First-principles data

## Ca2TiWO6 (space group P21/c)
r²SCAN results
E_form: -3.01 eV/atom

## cubic SrTiO3 (space group Pm-3m)
r2SCAN+rVV10 results
DOS effective mass of electrons m_de: 2.28 m_e
hole DOS mass: 5.15 m_e
effective electron mass m_n* in the direction of lowest mass: 0.68 m_e
maximum directional electron effective mass: 0.68 m_e
minimum eigenvalue of the hole effective-mass tensor: 1.82 m_e
measured: electron mass 1.8 mₑ (roughly, a density-of-states mass, at light doping, below 9 K, from the electronic specific heat, on Nb-doped single crystals)

## Ti7Sn4 (space group Pm, no. 6)
r²SCAN results
ρ: 6.26 g/cm3
energy relative to competing phases: 52 meV atom⁻¹
atomization energy per atom: 4.50 eV/atom
total DOS at the Fermi energy: 0.53 per eV per atom

## Ti3Zn2N (space group P4132)
r²SCAN results
ρ: 6.02 g/cm3
energy relative to competing phases: 48 meV atom⁻¹
atomization energy per atom: 4.47 eV/atom
total DOS at the Fermi energy: 0.74 per eV per atom

## Ca26ZnO27 (space group Fm-3m, no. 225)
r2SCAN0 results
calculated band gap: 6.51 eV

## Fe2Co3Ge (space group P-3m1)
the RPA on formation and cohesion (on r2SCAN's orbitals) results
remark: from ferromagnetic hcp Co
formation energy in the random phase approximation: -0.14 eV/atom

## LiEuCu2P2 (space group P-3m1)
r²SCAN results
bulk modulus K: 87 GPa

## Hf3Pd3Al2 (space group Cmcm)
r²SCAN results
ρ: 10.65 g/cm3
energy relative to competing phases: 113 meV atom⁻¹
atomization energy per atom: 5.49 eV/atom
total DOS at the Fermi energy: 0.70 per eV per atom

## K2Re3S6 (space group C2/c)
HSE results
calculated band gap: 2.24 eV

## Nb3Te2 (space group I4/mmm, no. 139)
DFT-LDA results
E_form: -0.36 eV/atom

## Ac3UO7 (space group Cmcm, no. 63)
HSE results
remark: without spin-orbit coupling
electron complexity factor (HSE06): 1.1
HSE06 electron effective mass along the lightest direction: 1.42 m_e
maximum eigenvalue of the electron effective mass tensor at the HSE06 level: 37.81 m_e
smallest HSE06 direct gap between the first and second conduction bands near the band edge: 0.00 eV
assured Fermi surface complexity factor for electrons from HSE06: 0.9
assured electron density-of-states effective mass (HSE06): 2.75 m_e

## alpha-gallium germanium telluride
r²SCAN results
calculated band gap: 0.61 eV

## chalcopyrite zinc silicon phosphide (space group I-42d, no. 122)
r²SCAN results
bulk modulus K: 94 GPa
measured: bulk modulus 97.5 GPa (powder)

## La2InSi2 (space group P4/mbm, no. 127)
r2SCAN+rVV10 results
E_form: -0.77 eV/atom

## defect chalcopyrite cadmium gallium telluride (space group I-4, no. 82)
r²SCAN results
ρ: 5.50 g/cm3
energy relative to competing phases: -16 meV atom⁻¹
atomization energy per atom: 2.73 eV/atom
measured: density 5.77 g/cm³ (defect chalcopyrite)

## GdFeSi (space group P4/nmm)
r²SCAN results
E_form: -0.46 eV/atom